DFT results

crystal of WSe2 grown at anion share 0.65 and a temperature of 1100 °C, with niobium doping of 10^20.6 per cm³
functional: VASP (PBEsol with hybrid band edges)
remark: in holes, at the solubility limit
log10 doping limit (cm⁻³): 20.86

tetragonal lithium indium oxide
functional: r2SCAN+rVV10
effective hole mass m_h* along the direction of largest mass: 43.92 m_0
energy separation to the next band at the valence band maximum: 0.14 eV
minimum CB to CB+1 separation ΔE_min around the CBM: 3.34 eV
closest approach in energy of the top valence band to the next lower band around the VBM: 0.00 eV
magnitude of the exchange splitting of the conduction band edge: 0.00 eV
energy separation between the VBM and the opposite-spin valence band edge: 0.00 eV

tetragonal K3VO4·2H2O (I-42d)
functional: HSE06
calculated direct band gap: 5.54 eV

Mg3Ir (P63cm)
functional: r2SCAN
ρ: 6.02 g/cm^3
energy relative to the most stable decomposition products: -30 meV/atom
cohesive energy per atom: 3.41 eV/atom
Fermi-level density of states: 0.34 per eV per atom

orthorhombic Zn4SiPo6 (C222)
functional: r2SCAN+rVV10
heat of formation: -0.16 eV/atom

trigonal Cu3KS2 (P-3m1)
functional: HSE06
calculated band-gap energy: 2.35 eV
lab value: Cu3KS2 (C2/m): band gap 1.46 eV (powder, UV-vis absorption)

NbIO6 (P312)
functional: r2SCAN+rVV10
ρ: 4.49 g/cm^3
energy relative to the most stable decomposition products: 194 meV/atom
cohesive energy per atom: 4.39 eV/atom

TlGaF6 (P312), (0001) surface
functional: band alignment in G0W0 (on r2SCAN's bands)
IP (G0W0): 11.60 eV
electron affinity χ of the lowest-energy surface from G_0W_0: 5.67 eV

CsPaO3 (Cmmm), (110) surface, another cut
functional: r2SCAN+rVV10
surface energy: 0.81 J m⁻²

tetragonal Ga2Ir3Ge5 (I4/mmm)
functional: r2SCAN
heat of formation: -0.36 eV/atom

tetragonal CuNi5Ge2 (P4/mmm)
functional: r2SCAN
ρ: 9.31 g/cm^3
energy relative to the most stable decomposition products: 28 meV/atom
cohesive energy per atom: 4.56 eV/atom
Fermi-level density of states: 0.46 per eV per atom

trigonal platinum dibismuthide (P-3m1)
functional: r2SCAN
heat of formation: -0.22 eV/atom

orthorhombic BiPdSr (Pnma), (210) face
functional: r2SCAN+rVV10
surface energy: 0.83 J m⁻²

gold deposited at 0.01 monolayers per second on the (100) surface of palladium held at 285 K and −2% strain
functional: VASP (PBE)
downward interlayer diffusion barrier: 0.488 eV
log₁₀(N_isl/cm⁻²): 12.62
proportion of seed left uncovered after 1 monolayers: 5.62 %
share of atoms swapped into the seed layer: 0.0 %

Rb4Au7Sn2 (R-3m), (0001) surface
functional: PBE
surface energy: 0.23 J m⁻²

LiBaCoGe (P21/m)
functional: PBE
ρ: 4.89 g/cm^3
energy relative to the most stable decomposition products: 100 meV/atom
cohesive energy per atom: 3.32 eV/atom
Fermi-level density of states: 0.55 per eV per atom

Si: the Si(001) surface with 2 Cl and 1 O added, structure ccdd25
functional: our DFT code (PBEsol)
total energy change from the initial state: -1.28 eV

tetragonal In4Rh4La (P4/nmm)
functional: r2SCAN
ρ: 9.54 g/cm^3
energy relative to the most stable decomposition products: 26 meV/atom
cohesive energy per atom: 4.52 eV/atom
Fermi-level density of states: 0.37 per eV per atom

HfO2: monoclinic HfO2 with 1 Al and 1 H added, and 1 Hf and 2 O removed, structure 3cd101
functional: our DFT code (PBEsol)
total energy change from the initial state: 0.17 eV

hcp osmium
functional: PBE
volume: 14.3 Å³ per atom
lab value: volume 13.99 Å³/atom (diffraction)

monoclinic NbZrSe4 (P2/m)
functional: optB86b-vdW
exfoliation energy (E_exf): 27.5 meV/Å^2

monoclinic lithium metaplumbate (C2/c), (10-1) face
functional: HSE06, with the vacuum from r2SCAN+rVV10
ionisation energy calculated with HSE06: 6.61 eV
EA (HSE06, most stable surface): 4.03 eV

crystal of GaSb grown at anion share 0.5 and a temperature of 525 °C, with zinc doping of 10^19.3 per cm³
functional: HSE (33% exact exchange) with PBEsol spin-orbit shift
acceptor ionization energy E_A: 0.0106 eV

4H-SiC, doped with 10^20.2 cm⁻³ Al, grown at 2000 °C with anion share 1
functional: HSE06 with charged-cell correction
acceptor ionization energy E_A: 0.213 eV

tetragonal PdTi (P4/mmm)
functional: r2SCAN+rVV10
total magnetic moment per atom: 0.00 Bohr magnetons per atom

LiBiO2 (Ibam), (100) surface
functional: HSE06, with the vacuum from r2SCAN+rVV10
ionization energy of the lowest-energy surface (HSE06): 5.55 eV
depth of the HSE06 conduction band minimum below the vacuum level: 2.35 eV

rock-salt ScAs (Fm-3m)
functional: r2SCAN+rVV10
total magnetic moment per atom: 0.00 Bohr magnetons per atom

GaAs grown in a hydrogen ambient (10^−1 bar, 720 °C, anion share 0.5) with Zn at a doping level of 10^17.85 cm⁻³ and given a post-growth anneal at 400 °C
functional: VASP (PBEsol with hybrid band edges)
remark: in holes, at the solubility limit
log10 doping limit (cm⁻³): 19.72

rhombohedral Be2BaO3 (R3)
functional: diffusion Monte Carlo on cohesion (with LDA's fixed nodes, against r2SCAN+rVV10)
ΔE_coh (DMC − DFT): -0.32 eV/atom

hexagonal Sc4O4SeS (P63/mmc)
functional: r2SCAN+rVV10
volume: 13.8 Å³ per atom

crystal of ZnO grown at anion share 0.87 and a temperature of 1050 °C, with lithium doping of 10^15 per cm³
functional: our DFT code (r2SCAN)
Fermi level E_F at room temperature: 0.294 eV
acceptor ionization energy E_A: 0.234 eV
log₁₀ solid solubility (cm⁻³): 20.86
chemical-potential supersaturation: -2.01 eV

zinc-blende GeSi (F-43m), (210) surface
functional: r2SCAN+rVV10
surface energy: 1.51 J m⁻²